Computed values

compound; symmetry; functional; remark; average volume per atom [Å^3/atom]; experimental value
GaBNP; C2/m, No. 12; HSE06+D3; -; 13.9; -
CoPtAl₂; P4/mmm, No. 123; LDA; -; 12.6; -
Y₃Rh₂In; P4/mmm, No. 123; r2SCAN; -; 22.3; -
tristrontium aluminate; I4/mmm, No. 139; PBEsol; -; 12.8; -
HfMoO₄; I4₁/amd, No. 141; PET-OMat-S (machine-learned potential); -; 10.7; -
Ru₂Co₃Ni₉Zn₂; Fmm2, No. 42; PBEsol; -; 11.0; -
BaAg₃Sb₂; C2/m, No. 12; PET-OMAD-S (machine-learned potential); -; 24.9; -
ScPd₅Ge₂; Immm, No. 71; r2SCAN; -; 16.5; -
Co₄Pt₂Cu; R3̄m, No. 166; PET-OMat-S (machine-learned potential); -; 12.7; -
WTa₆; C2/m, No. 12; PBEsol; -; 17.3; -
barium thioaluminate; P4/nbm, No. 125; r2SCAN; -; 25.7; -
Lu2ScCuO6; P-1; HSE06; -; 11.9; -
wurtzite silicon carbide; -; r2SCAN; -; 10.3; volume 10.34 Å³/atom (diffraction)
CsMgTlTe₂; C2/m, No. 12; AM05; -; 40.3; -
Y₃Pt₂PdIn₂Sn; Amm2, No. 38; r2SCAN; -; 21.6; -
Sc₂PtNiZn₄; Amm2, No. 38; PET-OMat-S (machine-learned potential); -; 16.5; -
chalcopyrite silver indium sulfide; I4̄2d, No. 122; r2SCAN; -; 24.6; volume 24.16 Å³/atom (diffraction)
CaMg6Y2; P6/mmm; MACE-MPA-0 (machine-learned potential); -; 27.3; -
Pd₂Ga₂Cd; P3̄m1, No. 164; r2SCAN; -; 17.6; -
La₂Pd₃PtAgGa₃; Cm, No. 8; PET-OMat-S (machine-learned potential); -; 20.2; -
WCr8; I4/mmm; PBEsol; -; 11.7; -
Zr₂WSi₂; P4/mbm, No. 127; r2SCAN; -; 17.0; -
Cs₂AgCuBr₆; I4/mmm, No. 139; r2SCAN; -; 32.1; -
Rb₂OsO₂F₄; C2/m, No. 12; HSE06; doubtful: two programs disagree under PBEsol; 17.2; -